Simulation summary

DFT-HSE06 run on LaRuNAs (P4/nmm) finished: V/N = 17.1 A^3/atom
DFT-PBEsol run on RhAl7 (P4/mmm) finished: V/N = 15.2 A^3/atom
DFT-PBEsol run on φ-AgIn₂ finished: V/N = 21.8 A^3/atom; vs measured: volume 22.17 Å³/atom (diffraction)
DFT-r2SCAN run on Cu₃Ge (Pm3̄m) finished: V/N = 12.4 A^3/atom
optPBE-vdW run on AlSiS (C2/m) finished: V/N = 22.1 A^3/atom
DFT (LDA) run on TaInSe₂ (P6̄m2) finished: V/N = 22.2 A^3/atom
GFN1-xTB (tight binding) run on Be₄Se₃O (Amm2) finished: V/N = 15.5 A^3/atom
rVV10 run on Hf₂VSe₄Te₂ (P3m1) finished: V/N = 26.1 A^3/atom